First-principles data

PET-MAD-S 1.6 (machine-learned potential) run on ordered Sn0.5Si0.25Ge0.25C (No. 115), 1 + 1 superlattice finished: volume = 13.5 Å³ per atom
PET-MAD-S 1.6 (machine-learned potential) run on InGa2N3 (indium gallium nitride) (No. 44) finished: volume = 12.6 Å³ per atom
PBE+D3(BJ) run on MoWSe3Te (P3m1), 1 + 1 superlattice finished: volume = 20.8 Å³ per atom
Stillinger-Weber (force field) run on CdHg2Zn3Se6 (cadmium mercury zinc selenide) (No. 8) finished: volume = 25.2 Å³ per atom
MACE-MPA-0+D3(BJ) (machine-learned potential) run on SiSe2 (Ibam) finished: volume = 28.5 Å³ per atom; vs experiment: volume = 28.28 Å³/atom (diffraction)
PBEsol run on ordered Hf0.5Ti0.5PdCdZn (No. 25), 1 + 1 superlattice finished: volume = 16.6 Å³ per atom
PBE run on stannite Cu2MnSnS4 (I-42m) finished: volume = 20.7 Å³ per atom
r2SCAN run on HfZrGeSiO8 (I-4), 1 + 1 superlattice finished: volume = 10.1 Å³ per atom
PET-MAD-S 1.6 (machine-learned potential) run on Ag2In5Sn (P4mm) finished: volume = 23.2 Å³ per atom
PBE run on Sc2TaNbAuAg (Cm), 2 + 2 superlattice finished: volume = 19.3 Å³ per atom
optB86b-vdW run on Hf2Zr2CN3 (C2/m), 2 + 2 superlattice finished: volume = 12.0 Å³ per atom
PBE run on ordered In0.5Al0.5Sb0.5As0.5 (No. 6), 2 + 2 superlattice finished: volume = 29.7 Å³ per atom
PBE run on fcc metallic lead finished: volume = 32.2 Å³ per atom; vs experiment: volume = 30.32 Å³/atom (diffraction)
PBEsol run on BiRuO3 (bismuth ruthenium oxide) (No. 161) finished: volume = 11.8 Å³ per atom
PBEsol run on SnSi2Ge3 (No. 44) finished: volume = 23.5 Å³ per atom
PBE run on ordered Zr0.5Ti0.5SiN2O (No. 1), 2 + 2 superlattice finished: volume = 15.0 Å³ per atom
PBE run on Sc2ZrAs2Se2 (No. 47) finished: volume = 22.8 Å³ per atom
PBEsol run on InBAl2Sb2AsP (No. 25), 1 + 1 superlattice finished: volume = 23.7 Å³ per atom
LDA run on scandium mononitride (ScN) (No. 225) finished: volume = 10.9 Å³ per atom; vs experiment: volume = 10.94 Å³/atom (diffraction)
Stillinger-Weber (force field) run on ordered Zn0.5Cd0.5S0.5Te0.25Se0.25 (No. 113), 2 + 2 superlattice finished: volume = 25.1 Å³ per atom
PBEsol run on Y3GaC (yttrium gallium carbide) (No. 221) finished: volume = 22.2 Å³ per atom
WC run on MnCo3 intermetallic (No. 221) (remark: doubtful) finished: volume = 10.0 Å³ per atom
LDA run on ordered In0.5Ga0.25Al0.25As (No. 25) finished: volume = 24.7 Å³ per atom
PET-MAD-S 1.6 (machine-learned potential) run on Hf2ZrSnH8 (hafnium zirconium tin hydride) (No. 166), 2 + 2 superlattice finished: volume = 10.1 Å³ per atom
PET-OMAD-S+D3(BJ) (machine-learned potential) run on HfSeS (P3m1), 3 + 3 superlattice finished: volume = 21.3 Å³ per atom
r2SCAN run on BaPbHfSnO6 (P4mm), 1 + 1 superlattice finished: volume = 14.1 Å³ per atom
PBE+D3(BJ) run on ordered Hf0.5Zr0.5S2 (No. 164), 2 + 2 superlattice finished: volume = 21.6 Å³ per atom
LDA run on HfTiCN (No. 187), 2 + 2 superlattice finished: volume = 10.6 Å³ per atom
PET-OMat-S (machine-learned potential) run on ordered CoNiSi0.5Ge1.5 (No. 1), 2 + 2 superlattice finished: volume = 13.1 Å³ per atom
r²SCAN+D3(BJ) run on TiSeS (No. 164), 2 + 2 superlattice finished: volume = 20.3 Å³ per atom
PBE run on ordered Mg0.25Cd0.25Zn0.5S0.75Te0.25 (No. 25), 1 + 1 superlattice finished: volume = 24.5 Å³ per atom
MACE-MPA-0 (machine-learned potential) run on Si6GeCSn4 (No. 6), 1 + 1 superlattice (remark: doubtful: it relaxed to a cell whose proportions differ from the given one's by over 8%) finished: volume = 22.4 Å³ per atom